MACE-MPA-0 (machine-learned potential) predicts that As1 Ca1 Cd1 I1 in #187 has a stiffness matrix element C11 of 31.74 GPa, a stiffness matrix element C12 of 39.12 GPa, a stiffness matrix element C13 of 12.44 GPa, a stiffness matrix element C33 of 87.40 GPa and a stiffness matrix element C44 of 9.70 GPa. MACE-MPA-0 (machine-learned potential) predicts that PtNiSi in F-43m (remark: doubtful: the cell is unstable against strain in DFT) has a stiffness matrix element C11 of 135.6 GPa, a stiffness matrix element C12 of 159.6 GPa and a stiffness matrix element C44 of -65.73 GPa. DFT (PBE) predicts that Ti (titanium) in #229 (remark: doubtful: the cell is unstable against strain in DFT) has a stiffness matrix element C11 of 91.94 GPa, a stiffness matrix element C12 of 113.6 GPa and a stiffness matrix element C44 of 40.93 GPa. PET-OMat-S (machine-learned potential) predicts that MgLaNi2S6 in Fm-3m has a stiffness matrix element C11 of 121.2 GPa, a stiffness matrix element C12 of 70.15 GPa and a stiffness matrix element C44 of -3.47 GPa. rigid-ion Morse (force field) gives Ba1 Ca1 O6 Sn2 in #99 a stiffness matrix element C11 of 269.6 GPa, a stiffness matrix element C12 of 87.32 GPa, a stiffness matrix element C13 of 75.41 GPa, a stiffness matrix element C33 of 262.3 GPa and a stiffness matrix element C44 of 66.51 GPa. MACE-MPA-0 (machine-learned potential) gives ScAlO3 in R-3c a stiffness matrix element C11 of 177.9 GPa, a stiffness matrix element C12 of 391.5 GPa, a stiffness matrix element C13 of 87.87 GPa, a stiffness matrix element C33 of 287.6 GPa and a stiffness matrix element C44 of 82.79 GPa. PBE+D3(BJ) gives Li$_2$O (lithium oxide) in #224 (remark: doubtful: the cell is unstable against strain in DFT) a stiffness matrix element C11 of 45.63 GPa, a stiffness matrix element C12 of 58.71 GPa and a stiffness matrix element C44 of 32.79 GPa. DFT (PBEsol) predicts that beta-cobalt (remark: doubtful) has a stiffness matrix element C11 of 326.5 GPa. When it is measured, the C11 is 225 GPa (298 K). MACE-MPA-0 (machine-learned potential) predicts that PbCdSeTe in P3m1 has a stiffness matrix element C11 of 36.39 GPa, a stiffness matrix element C12 of 19.47 GPa, a stiffness matrix element C13 of 19.58 GPa, a stiffness matrix element C33 of 45.69 GPa and a stiffness matrix element C44 of -0.07 GPa. MACE-MPA-0 (machine-learned potential) gives Cu2 Ge1 O6 Sn1 in #146 a stiffness matrix element C11 of 234.4 GPa, a stiffness matrix element C12 of 155.2 GPa, a stiffness matrix element C13 of 93.31 GPa, a stiffness matrix element C33 of 202.9 GPa and a stiffness matrix element C44 of -6.05 GPa. PET-OMat-S (machine-learned potential) gives C6 Sn1 in #191 (remark: doubtful: it relaxed to a cell whose proportions differ from the given one's by over 8%) a stiffness matrix element C11 of 519.4 GPa, a stiffness matrix element C12 of 113.2 GPa, a stiffness matrix element C13 of -63.12 GPa, a stiffness matrix element C33 of 219.4 GPa and a stiffness matrix element C44 of -0.01 GPa. MACE-MPA-0 (machine-learned potential) gives Cd1 Hf1 In2 O6 in #187 a stiffness matrix element C11 of 154.7 GPa, a stiffness matrix element C12 of 200.7 GPa, a stiffness matrix element C13 of 49.77 GPa, a stiffness matrix element C33 of 70.10 GPa and a stiffness matrix element C44 of 29.90 GPa. SevenNet-0 (machine-learned potential) gives Au5 Hg1 O6 Sb1 in #163 a stiffness matrix element C11 of 104.0 GPa, a stiffness matrix element C12 of 101.6 GPa, a stiffness matrix element C13 of 83.97 GPa, a stiffness matrix element C33 of 169.7 GPa and a stiffness matrix element C44 of 11.94 GPa. PET-OMat-S (machine-learned potential) predicts that Cr1 Mo1 N2 in #156 has a stiffness matrix element C11 of 245.7 GPa, a stiffness matrix element C12 of 189.2 GPa, a stiffness matrix element C13 of 184.8 GPa, a stiffness matrix element C33 of 339.0 GPa and a stiffness matrix element C44 of -70.21 GPa. SevenNet-l3i5 (machine-learned potential) predicts that La2 O6 Sc1 Y1 in #156 has a stiffness matrix element C11 of 165.7 GPa, a stiffness matrix element C12 of 141.6 GPa, a stiffness matrix element C13 of 71.10 GPa, a stiffness matrix element C33 of 127.6 GPa and a stiffness matrix element C44 of 41.32 GPa. MACE-MPA-0 (machine-learned potential) predicts that AgIO$_3$ (silver iodate) in #173 has a stiffness matrix element C11 of 10.27 GPa, a stiffness matrix element C12 of 18.68 GPa, a stiffness matrix element C13 of 8.66 GPa, a stiffness matrix element C33 of 40.53 GPa and a stiffness matrix element C44 of 1.13 GPa.